DFT results

compound & space group & method & formation energy [eV/atom] & measured \\
\hline
B2 ScAu & - & MACE-MPA-0 (a learned potential that was trained on PBE), at its own relaxed structure and not DFT's & -0.80 & formation enthalpy = -152 kJ/mol \\
hexagonal VSi2 & - & BLYP & -0.12 & formation enthalpy = -112 kJ/mol (give or take 0.021, by high-temperature calorimetry) \\
blue bronze K3Mo10O30 & - & r²SCAN+D4 & -2.18 & - \\
Heusler Ni2TiGa & Fm-3m & BEEF-vdW & -0.52 & formation enthalpy = -170 kJ/mol (298 K, direct reaction calorimetry) \\
MoSi2-type Hf2Cu & I4/mmm & HSE06, corrected for spin-orbit coupling & -0.14 & - \\
Th3P4-type Nd3Te4 & - & r²SCAN, corrected for spin-orbit coupling & -1.66 & - \\
LiEuPSe4 & Ama2 & revPBE+D3 & -0.91 & - \\
LuPd3 & Pm-3m & r²SCAN+D3 & -0.93 & - \\
K2AgIn3Se6 & C2/c, no. 15 & optB86b-vdW & -0.74 & - \\
defect chalcopyrite ZnGa2Se4 & - & r²SCAN+rVV10 & -0.76 & - \\
Ba3V2O8 & R-3m & PBE+U & -3.03 & - \\
L12 YPt3 & Pm-3m, no. 221 & r²SCAN+rVV10 & -1.05 & formation enthalpy = -348 kJ/mol (give or take 0.021, by direct synthesis calorimetry) \\
rhombohedral GeTe & - & RPBE & -0.07 & formation enthalpy = -32.64 kJ/mol (298 K) \\
MnBr2 & P-3m1, no. 164 & DFT (LDA) & -0.52 & formation enthalpy = -92 kcal/mol (298 K, from Mn(s) and liquid Br2, evaluated from literature data) \\
Ba2B6O9(OH)4 & P21 & revTPSS & -2.24 & - \\
HfAu & P4/nmm & rVV10 & -0.53 & - \\
AuSe & C2/m, no. 12 & PBE0 & -0.13 & formation enthalpy = -3.9 kJ/mol (β, 298 K) \\
CsCl-type LuPd & Pm-3m, no. 221 & DFT-PBEsol & -0.90 & - \\
α-CdSO4 & Pmn2_1, no. 31 & DFT-r2SCAN & -1.53 & formation enthalpy = -222.5 kcal/mol, or -1.608 eV/atom (298 K) \\
tistarite (Ti2O3) & - & DFT-PBE & -2.89 & formation enthalpy = -1520.8 kJ/mol (298 K) \\
HgIn2Se4 & I-4 & DFT-r2SCAN & -0.59 & - \\
NbCo3 & P6_3mc, no. 186 & r²SCANh & 0.00 & NbCo3 (phase not stated): formation enthalpy = -14.1 kcal/mol (298 K) \\
Heusler Ru2MnSi & Fm-3m & DFT-PBE & -0.45 & - \\
demicheleite-(Br) (BiSBr) & - & DFT-HSE06 & -0.57 & formation enthalpy = -168 kJ/mol (give or take 0.02, at 298 K, from decomposition pressures) \\
B2 HoRh & - & vdW-DF-cx & -0.90 & formation enthalpy = -174 kJ/mol, or -0.904 eV/atom (298 K, high temperature calorimetry) \\
211 MAX phase Ta2AlC & - & r²SCAN0 & -0.69 & - \\
beta-Ge3N4 & P6_3/m, no. 176 & PET-OMATPES (a learned potential that was trained on r²SCAN), at its own relaxed structure and not DFT's & -0.15 & Ge3N4 (phase not stated): formation enthalpy = -15.7 kcal/mol (298 K) \\
alpha-NaVO3 & C2/c & BEEF-vdW, with its ensemble's spread & -2.37 & formation enthalpy = -1150 kJ/mol \\
K3NaSn3Se8 & P4/nbm, no. 125 & r²SCANh & -0.94 & - \\
β-K2SO4 & - & RPBE & -1.73 & formation enthalpy = -1438 kJ/mol \\
CuNb3O8 & P2_1/c, no. 14 & DFT-PBE & -2.34 & - \\
NiPS3 & C2/m & r²SCAN+D3 & -0.43 & - \\